{"formula": "monoclinic ordered BeGeP₁.₅Sb₀.₅", "sg": "#5", "xc": "DFT-PBEsol", "remark": "without LO-TO splitting", "highest optical phonon frequency at Γ [cm-1]": 600}
{"formula": "tetragonal Zn₃HfIn₂", "sg": "#123", "xc": "DFT-PBEsol", "remark": "without LO-TO splitting", "highest optical phonon frequency at Γ [cm-1]": 141}
{"formula": "tetragonal SnHgK₂Se₄", "sg": "#121", "case": "(001) plane strained biaxially by +3%, remaining dimensions unchanged", "xc": "DFT-PBEsol", "remark": "without LO-TO splitting", "highest optical phonon frequency at Γ [cm-1]": 230}
{"formula": "InN (indium nitride)", "case": "uniaxial strain ε = -2.4% along [112̄0]", "lab value": "InN (F-43m): highest zone-centre phonon = 457 cm⁻¹ (film, Raman scattering)", "xc": "AM05", "remark": "doubtful: the result may have an error that comes from the set-up or the analysis; without LO-TO splitting", "highest optical phonon frequency at Γ [cm-1]": 562}
{"formula": "WSTe", "sg": "R3m", "case": "at 0.5 GPa", "xc": "rev-vdW-DF2", "remark": "without LO-TO splitting", "highest optical phonon frequency at Γ [cm-1]": 386}
{"formula": "TaTiGe2Si2", "sg": "C2", "xc": "DFT-PBEsol", "remark": "without LO-TO splitting", "highest optical phonon frequency at Γ [cm-1]": 372}
{"formula": "beta-beryllium oxide", "case": "uniaxial strain ε = +2% along [110]", "lab value": "unstrained BeO (bromellite, P63mc): highest zone-centre phonon = 1097 cm⁻¹ (Raman)", "xc": "Tersoff (force field)", "remark": "without LO-TO splitting", "highest optical phonon frequency at Γ [cm-1]": 1968}
{"formula": "tetragonal ZrHf₂GeO₈", "sg": "#82", "xc": "PBEsol0", "remark": "without LO-TO splitting", "highest optical phonon frequency at Γ [cm-1]": 792}
{"formula": "triclinic double perovskite strontium magnesium molybdate", "xc": "DFT-PBEsol", "remark": "without LO-TO splitting", "highest optical phonon frequency at Γ [cm-1]": 807}
{"formula": "In2GaP3", "sg": "P3m1", "case": "-1.5% biaxial strain in the (0001) plane", "xc": "DFT-PBEsol", "remark": "without LO-TO splitting", "highest optical phonon frequency at Γ [cm-1]": 362}
{"formula": "MgTa2O6", "sg": "Amm2", "xc": "MACE-MPA-0 (machine-learned potential)", "remark": "without LO-TO splitting", "highest optical phonon frequency at Γ [cm-1]": 908}
{"formula": "monoclinic NbAs₂ (niobium diarsenide)", "sg": "#12", "case": "under biaxial strain of -3% in the (100) plane", "lab value": "unstrained NbAs2 (monoclinic, C2/m): highest zone-centre phonon = 300 cm⁻¹ (single crystal, 10 K, polarized Raman scattering)", "xc": "DFT-r2SCAN", "remark": "without LO-TO splitting", "highest optical phonon frequency at Γ [cm-1]": 305}
{"formula": "tetragonal FeMn₂Ti₃", "sg": "#123", "case": "(001) plane strained biaxially by +3%, remaining dimensions unchanged", "xc": "DFT-PBEsol", "remark": "without LO-TO splitting", "highest optical phonon frequency at Γ [cm-1]": 317}
{"formula": "trigonal InRaO₆I", "sg": "#149", "xc": "PET-MAD-S 1.6 (machine-learned potential)", "remark": "without LO-TO splitting", "highest optical phonon frequency at Γ [cm-1]": 646}
{"formula": "monoclinic MgCa₂TeO₆", "sg": "#12", "xc": "DFT-PBEsol", "remark": "without LO-TO splitting", "highest optical phonon frequency at Γ [cm-1]": 744}
{"formula": "tetragonal CuTi₂Ge", "sg": "#123", "xc": "PET-OMat-S (machine-learned potential)", "remark": "without LO-TO splitting", "highest optical phonon frequency at Γ [cm-1]": 313}
{"formula": "monoclinic SrAsH", "sg": "#11", "case": "under biaxial strain of -1.6% in the (010) plane", "xc": "DFT-HSE06", "remark": "without LO-TO splitting", "highest optical phonon frequency at Γ [cm-1]": 1999}
{"formula": "hexagonal Y₂TlCsSe₄", "sg": "#187", "xc": "DFT-PBEsol", "remark": "without LO-TO splitting", "highest optical phonon frequency at Γ [cm-1]": 224}
{"formula": "SnFe3Ge2", "sg": "P6/mmm", "case": "-1.5% uniaxial strain along [11-20], other dimensions held", "xc": "DFT-r2SCAN", "remark": "without LO-TO splitting", "highest optical phonon frequency at Γ [cm-1]": 316}
{"formula": "monoclinic ordered V₅In₀.₅Ga₀.₅", "sg": "#12", "case": "under biaxial strain of +2% in the (100) plane", "xc": "DFT-PBEsol", "remark": "without LO-TO splitting", "highest optical phonon frequency at Γ [cm-1]": 337}
{"formula": "6H-zinc sulphide", "lab value": "ZnS (F-43m): highest zone-centre phonon = 277.5 cm⁻¹ (16 K, Raman scattering)", "xc": "DFT-r2SCAN", "remark": "without LO-TO splitting", "highest optical phonon frequency at Γ [cm-1]": 341}
{"formula": "LiCd2GaS4", "sg": "I-42m", "case": "+1.5% biaxial strain in the (001) plane", "xc": "DFT-HSE06", "remark": "without LO-TO splitting", "highest optical phonon frequency at Γ [cm-1]": 340}
{"formula": "orthorhombic HfGeO₄ (hafnium germanate)", "sg": "#65", "xc": "DFT-PBEsol", "remark": "without LO-TO splitting", "highest optical phonon frequency at Γ [cm-1]": 800}
{"formula": "cubic AlVO₄ (aluminium vanadate)", "sg": "#216", "case": "under biaxial strain of -2% in the (001) plane", "xc": "BLYP+U", "remark": "without LO-TO splitting", "highest optical phonon frequency at Γ [cm-1]": 1013}
{"formula": "cubic NiScAs", "sg": "#216", "xc": "AM05", "remark": "without LO-TO splitting", "highest optical phonon frequency at Γ [cm-1]": 270}
{"formula": "tetragonal Ru₃W₅", "sg": "#123", "xc": "MACE-MPA-0 (machine-learned potential)", "remark": "without LO-TO splitting", "highest optical phonon frequency at Γ [cm-1]": 193}
{"formula": "tetragonal ZnMgGeS₄", "sg": "#82", "xc": "PET-OMat-S+D3(BJ) (machine-learned potential)", "remark": "without LO-TO splitting", "highest optical phonon frequency at Γ [cm-1]": 383}
{"formula": "Ca2Au2PBi", "sg": "P3m1", "case": "at 4 GPa", "xc": "MACE-MPA-0 (machine-learned potential)", "remark": "without LO-TO splitting", "highest optical phonon frequency at Γ [cm-1]": 209}
{"formula": "trigonal ordered Hf₀.₈Zr₀.₂S₁.₈Te₀.₂", "sg": "#156", "xc": "rVV10", "remark": "without LO-TO splitting", "highest optical phonon frequency at Γ [cm-1]": 329}
{"formula": "tetragonal MgBaO₂", "sg": "#129", "xc": "MACE-MPA-0+D3(BJ) (machine-learned potential)", "remark": "without LO-TO splitting", "highest optical phonon frequency at Γ [cm-1]": 525}
{"formula": "LiVTe2", "sg": "P63/mmc", "xc": "DFT-PBEsol", "remark": "without LO-TO splitting", "highest optical phonon frequency at Γ [cm-1]": 348}
{"formula": "tetragonal BiZrLi", "sg": "#129", "xc": "MACE-MPA-0 (machine-learned potential)", "remark": "without LO-TO splitting", "highest optical phonon frequency at Γ [cm-1]": 268}